Calculated properties

LAK gives AlGaIn2O6 (Cm, no. 8) a computed lowest direct band-gap energy E_dir of 2.416 eV.

LDA gives HfMoSe4 (P-6m2, no. 187) (external pressure of 6 GPa) a computed electronic band gap of 0.00 eV.

PBEsol predicts that BaO6PbZr2 (P4/mmm, no. 123) has a V/N of 14.5 A^3/atom.

HSE06@PBE predicts that Al2GaInO6 (R3, no. 146) has a computed lowest direct band-gap energy E_dir of 4.507 eV.

PW91 gives AgSe (C2/c) (remark: doubtful: it relaxed to a cell whose proportions differ from the given one's by over 8%) a density of states within about 0.4 eV of the Fermi energy of 0.396 states/eV per atom.

LAK gives epsilon-dititanium nitride (P4_2/mnm, no. 136) (external pressure of 4 GPa) a computed electronic band gap of 0.00 eV.

PBEsol predicts that delta-B2H8Mg has a computed electronic band gap of 5.12 eV.

rev-vdW-DF2 predicts that MoTiSe3Te (P21/m) (on the lattice of HfTiSe3Te) has an avg. NN distance rNN of 2.617 Å and an average of the 6 shortest interatomic distances from the Mo site of 2.713 Å.

LAK predicts that CoFe2Ni (P4/mmm, no. 123) has a density of states within about 0.2 eV of the Fermi energy of 0.885 states/eV per atom, a Fermi velocity averaged over the Fermi surface of 3.363 10⁵ m/s, a spin polarization near EF of -70.80 % and a largest single-site spin moment (m_max) of 3.032 μB.

PBE predicts that CN3Ti4 (Cmmm, no. 65) ((100) biaxial strain, ε = -0.5%) has a density of states within about 0.2 eV of the Fermi energy of 0.365 states/eV per atom, a strain energy per atom of 0.953 meV per atom and a mean biaxial stress (tension positive) of -3.038 GPa.

LDA gives Cd8Ge2SiSn (I4/mmm, no. 139) an E_f of 0.14 eV per atom.

GLLB-SC predicts that Ge3Hf3N8 (P-6, no. 174) has a harmonic average of the effective mass of holes over crystal directions of 1.887 m_e.

PBEsol predicts that Al3AsP2 (P3m1, no. 156) (under uniaxial strain of +0.75% in the [0001] direction) has a strain energy per atom of 0.492 meV per atom and an axial stress under uniaxial loading (tensile positive) of 1.038 GPa.

SevenNet-l3i5 (machine-learned potential) predicts that CoNiO2 (P2/m, no. 10) ((001) biaxial strain, ε = -2.4%) (remark: doubtful: it relaxed to a cell whose proportions differ from the given one's by over 8%) has a V/N of 9.3 A^3/atom.

Experiment gives unstrained AlSb (cubic, F-43m) a band gap of 1.62 eV (298 K). HSE06@PBE predicts that wurtzite aluminium antimonide (P6_3mc, no. 186) ((0001) biaxial strain, ε = -1.2%) has a computed electronic band gap of 1.57 eV.

SCAN gives AsGa4P3 (Cm, no. 8) (remark: doubtful: it includes the strain energy of another functional's geometry) an E_f of -0.43 eV per atom.

PBEsol gives cubic perovskite rubidium trifluorozincate ((110) biaxial strain, ε = +1%) a strain energy per atom of 0.923 meV per atom.

r2SCAN+rVV10 gives a freestanding sheet of Cl6GeHg an electron affinity χ of 4.86 eV.

As measured, Cu (Fm-3m) has a volume of 11.81 Å³/atom (diffraction). PET-MAD-S 1.6 (machine-learned potential) predicts that copper (Cu) (Fd-3m, no. 227) has a V/N of 12.1 A^3/atom.

PBEsol predicts that AsAuF4 (Cmmm, no. 65) (remark: doubtful) has a harmonic average of the effective mass of holes over crystal directions of 0.833 m_e.

rigid-ion Morse (force field) predicts that Al2BaO6Zr (R32, no. 155) (external pressure of 4 GPa) has a V/N of 10.7 A^3/atom.

PET-OMat-S+D3(BJ) (machine-learned potential) gives AlBN2 (Cm, no. 8) a V/N of 8.1 A^3/atom.

SCAN predicts that O5SnW (I4mm, no. 107) (in the unit cell of TiWO5) (remark: doubtful) has a harmonic average of the effective mass of holes over crystal directions of 1.402 m_e.

In experiments on unstrained Au4In2Rb (I4/mcm), the volume is 23.06 Å³/atom (293 K, diffraction). r²SCAN gives Au4In2Rb (I4/mcm, no. 140) (under uniaxial strain of +0.8% in the [001] direction) a V/N of 23.8 A^3/atom.

PBEsol gives Ruddlesden-Popper Mn2O7Sr3 an E_f of -2.49 eV per atom.

Experimentally, AgCl (Fm-3m) has a formation enthalpy of -0.6581 eV/atom (298.15 K). PBEsol gives B1 silver monochloride (relaxed from P21/m) (remark: doubtful: it includes the strain energy of another functional's geometry) an E_f of -0.41 eV per atom.

MACE-MPA-0 (machine-learned potential) predicts that Sr2IrO2S2 (I4/mmm) has a V/N of 18.5 A^3/atom.

PBEsol gives IrPt3Si4 (Pm) (-2% uniaxial strain along [001]) a longest Ir–X distance (X = first-shell neighbor) of 2.891 Å and an average strain perpendicular to the loading direction of 0.675 %.

PBEsol gives InN2Sc (C2/m, no. 12) a shortest center-to-vertex distance in the Sc coordination polyhedron of 2.221 Å and a longest Sc–X distance (X = first-shell neighbor) of 2.303 Å.

SCAN predicts that Ta4CN3 (Pm-3m) has a density of states within about 0.2 eV of the Fermi energy of 0.405 states/eV per atom.

PBE predicts that MoNTi (R3m, no. 160) has a basal-plane ρλ of 11.60 10⁻¹⁶ Ω m² and a ρ × λ parallel to the c axis of 11.27 10⁻¹⁶ Ω m².

PET-OMat-S (machine-learned potential) gives CuTa2 (P4/mmm, no. 123) an E_f of 0.69 eV per atom.